Calculated properties

- Au5GeO4 (P21/c): evGW0 from r²SCAN minimum vertical QP gap in eigenvalue-only self-consistent GW with fixed W (evGW0) 0.92 eV
- orthorhombic PtSiSb (Pbca): evGW0 from r²SCAN minimum vertical QP gap in eigenvalue-only self-consistent GW with fixed W (evGW0) 0.55 eV
- MgIn2GeN4 (Pmn21): evGW0 from r²SCAN minimum vertical QP gap in eigenvalue-only self-consistent GW with fixed W (evGW0) 2.45 eV
- Na2TeO3 (P21/c): evGW0 from r²SCAN minimum vertical QP gap in eigenvalue-only self-consistent GW with fixed W (evGW0) 6.06 eV
- Al2TeSe4 (I4/m): evGW0 from r²SCAN minimum vertical QP gap in eigenvalue-only self-consistent GW with fixed W (evGW0) 3.05 eV
- tetragonal magnesium antimonate (P42/mnm): evGW0 from r²SCAN minimum vertical QP gap in eigenvalue-only self-consistent GW with fixed W (evGW0) 4.18 eV [lab value: band gap 4.05 eV (powder, UV-vis diffuse reflectance)]
- CdAlBiTe (Pmn21): evGW0 from r²SCAN minimum vertical QP gap in eigenvalue-only self-consistent GW with fixed W (evGW0) 0.83 eV
- triclinic AsSeS5 (P1): evGW0 from r²SCAN minimum vertical QP gap in eigenvalue-only self-consistent GW with fixed W (evGW0) 3.60 eV
- rhombohedral Ag3AsSe3 (R3c): evGW0 from r²SCAN minimum vertical QP gap in eigenvalue-only self-consistent GW with fixed W (evGW0) 1.98 eV
- cubic ruthenium diselenide (Pa-3): evGW0 from r²SCAN minimum vertical QP gap in eigenvalue-only self-consistent GW with fixed W (evGW0) 0.75 eV
- tetragonal La2CaSe4 (I-42d): evGW0 from r²SCAN minimum vertical QP gap in eigenvalue-only self-consistent GW with fixed W (evGW0) 3.48 eV
- monoclinic YScO4 (Cm): evGW0 from r²SCAN minimum vertical QP gap in eigenvalue-only self-consistent GW with fixed W (evGW0) 6.75 eV
- CdAlAsSe (R3m): evGW0 from r²SCAN minimum vertical QP gap in eigenvalue-only self-consistent GW with fixed W (evGW0) 2.43 eV
- Bi2Te3 (C2/m): evGW0 from r²SCAN minimum vertical QP gap in eigenvalue-only self-consistent GW with fixed W (evGW0) 0.72 eV [lab value: Bi2Te3 (R-3m): smallest direct gap 0.18 eV]
- orthorhombic zinc germanium nitride (Pna21): evGW0 from r²SCAN minimum vertical QP gap in eigenvalue-only self-consistent GW with fixed W (evGW0) 3.67 eV [lab value: band gap 3.4 eV (vapor-liquid-solid grown, photoluminescence)]
- orthorhombic CaLiN (Pnma): evGW0 from r²SCAN minimum vertical QP gap in eigenvalue-only self-consistent GW with fixed W (evGW0) 2.76 eV